Co2HfSi2 (space group I4/mmm), -2% biaxial strain in the (110) plane / r²SCAN / density of states N(E) averaged over approximately EF ± 0.2 eV: 0.450 states/eV per atom / strain energy: 15.24 meV/atom / average in-plane stress (tensile positive): -9.541 GPa
orthorhombic Ag₂MnSe₄Zr (space group Fmm2) / PET-OMat-S+D3(BJ) (machine-learned potential) / V/N: 26 Å^3/atom
orthorhombic Pt₃Zn (space group Cmmm) / r²SCAN / V/N: 15 Å^3/atom [expt.: Pt3Zn (Pm-3m): volume = 14.75 Å³/atom (diffraction)]
BaScCuTe3 (space group P21/m) / PET-OMat-S (machine-learned potential) / E_f: -1.1 eV atom⁻¹
Ba3Ti2S7 (space group I4/mmm), at 2 GPa / GGA-PBEsol / volume change: -2.719 %
cubic GaO₄Ta (space group F-43m) / mBEEF / E_f: -2.6 eV atom⁻¹
tetragonal GeMgP₂ (space group P-4m2) / AFQMC / E_coh: 3.486 eV atom⁻¹
tetragonal Na₂NiO₂Se₂Sr₂ (space group I4/mmm) / GGA-PBEsol (remark: without LO-TO splitting) / highest phonon wavenumber at q = 0 (without LO–TO splitting): 413 1/cm